Simulation summary

Q: What does GW (G0W0 from PBE) give for Na2YSe2F (Cmmm)?
A: The calculated direct gap E_g,dir is 2.842 eV.

Experimentally, SrTiO3 (Pm-3m) has a smallest direct gap of 3.75 eV (cubic perovskite, Γ-Γ).
Task: estimate the r2SCAN0 result for cubic strontium titanium trioxide.
Answer: calculated direct gap E_g,dir 4.645 eV

Task: estimate the HSE06@PBE result for Cd3SeTe2 (I-4m2) (-3.6% uniaxial strain along [100]).
Answer: calculated direct gap E_g,dir 1.131 eV

Q: What does DFT (PBEsol) give for Al3As2Sb (#44) (biaxial ε_∥ = +2%, (001) plane)?
A: The calculated direct gap E_g,dir is 1.059 eV.

Task: estimate the PBE0 result for LaLuAl2O6 (#155).
Answer: calculated direct gap E_g,dir 7.596 eV

As measured, NaI (Fm-3m) at ambient pressure has a band gap of 5.86 eV.
Task: estimate the GW (G0W0 from PBE) result for rock-salt sodium iodide (at 3 GPa).
Answer: calculated direct gap E_g,dir 5.949 eV

Task: estimate the DFT (PBE) result for LaBiAl2O6 (#164) (constrained to the LaLuAl2O6 lattice).
Answer: calculated direct gap E_g,dir 2.672 eV

Q: What does DFT (PBEsol) give for Sc4In3GaN8 (#6)?
A: The calculated direct gap E_g,dir is 1.220 eV.

Q: What does DFT (PBEsol) give for Al5PAs4 (#160) (biaxial ε_∥ = +0.5%, (0001) plane)?
A: The calculated direct gap E_g,dir is 1.922 eV.

Task: estimate the HSE06@PBE result for NaLiIr2O4 (#10) (biaxial ε_∥ = +1.2%, (010) plane).
Answer: calculated direct gap E_g,dir 2.937 eV

Q: What does PBE0@PBE give for a two-dimensional (2D) nanosheet of SnSe2 (stannic selenide) (constrained to the SnS2 lattice)?
A: The calculated direct gap E_g,dir is 2.457 eV.

Q: What does HSE06@PBE give for BeS (beryllium monosulfide) (#136)?
A: The calculated direct gap E_g,dir is 4.963 eV.

Task: estimate the LAK result for KYZr2O6 (#38).
Answer: calculated direct gap E_g,dir 4.787 eV

Task: estimate the HSE06@PBE result for Cd6S2SeTe3 (#8).
Answer: calculated direct gap E_g,dir 1.354 eV

When SiC (3C, F-43m) is measured, the smallest direct gap is 6.0 eV (298 K).
Q: What does PBE0@PBE give for 14H-SiC (P3m1)?
A: The calculated direct gap E_g,dir is 4.622 eV.

Task: estimate the HSEsol result for La2Lu2N3F3 (#6) (biaxial ε_∥ = +1%, (001) plane).
Answer: calculated direct gap E_g,dir 3.034 eV

Q: What does r2SCAN meta-GGA give for Zr3GeO8 (#47) (uniaxial strain ∥ [010]: +3%, transverse dimensions constant)?
A: The calculated direct gap E_g,dir is 1.711 eV.

Q: What does HSE06 hybrid DFT give for In2GaAlSb4 (#115)?
A: The calculated direct gap E_g,dir is 0.376 eV.

Q: What does HSE06@PBE give for Ge3Si (Cm)?
A: The calculated direct gap E_g,dir is 0.861 eV.

Task: estimate the PW91+U result for W3MoO12 (#75) (biaxial ε_∥ = -1%, (001) plane).
Answer: calculated direct gap E_g,dir 0.963 eV

Q: What does RPBE give for ScAlN2 (#8) (constrained to the ScGaN2 lattice)?
A: The calculated direct gap E_g,dir is 3.119 eV.

Experimentally, ZnTe (P63mc) has a band gap of 2.3 eV (nanostructure, micro-photoluminescence of single nanowires at room temperature).
Q: What does PBE0@PBE give for wurtzite zinc telluride?
A: The calculated direct gap E_g,dir is 2.915 eV.

Q: What does WC give for InGaAl2AsP2Sb (#6) (under +0.75% shear between [001] and [010])?
A: The calculated direct gap E_g,dir is 0.242 eV.

Q: What does GW (G0W0 from PBE) give for Sn2ZrTiO6 (#38)?
A: The calculated direct gap E_g,dir is 2.277 eV.

Q: What does DFT (PBE) give for K2As2SnS6 (#147) (-0.75% [11-20] uniaxial strain)?
A: The calculated direct gap E_g,dir is 1.274 eV.

Task: estimate the DFT (PBE) result for La2NiZnO6 (R-3).
Answer: calculated direct gap E_g,dir 1.026 eV

In the lab, unstrained GaN (2H, P63mc) shows a band gap of 3.4 eV.
Q: What does RPBE give for GaN (gallium mononitride) (biaxial ε_∥ = +0.8%, (11-20) plane)?
A: The calculated direct gap E_g,dir is 1.875 eV.

Q: What does DFT (PBE) give for CaSiO3 (monocalcium silicate) (#221) (constrained to the PbSiO3 lattice)?
A: The calculated direct gap E_g,dir is 2.824 eV.

Q: What does PBE+D3(BJ) give for Mo4S5Te3 (#6) (uniaxial strain ∥ [010]: +3%, transverse dimensions constant)?
A: The calculated direct gap E_g,dir is 0.821 eV.

Task: estimate the HSE06@PBE result for K3ZnH5 (I4/mcm) (+1.5% biaxial strain in the (001) plane).
Answer: calculated direct gap E_g,dir 4.843 eV

As measured, SiO2 (P42/mnm) has an optical gap of 8.75 eV (single crystal, 290 K, optical absorption threshold).
Q: What does DFT (PBE) give for rutile-type silicon(IV) oxide?
A: The calculated direct gap E_g,dir is 4.866 eV.

Task: estimate the DFT-LDA result for MgCd3Te4 (P3m1) (+3% uniaxial strain along [11-20]).
Answer: calculated direct gap E_g,dir 0.866 eV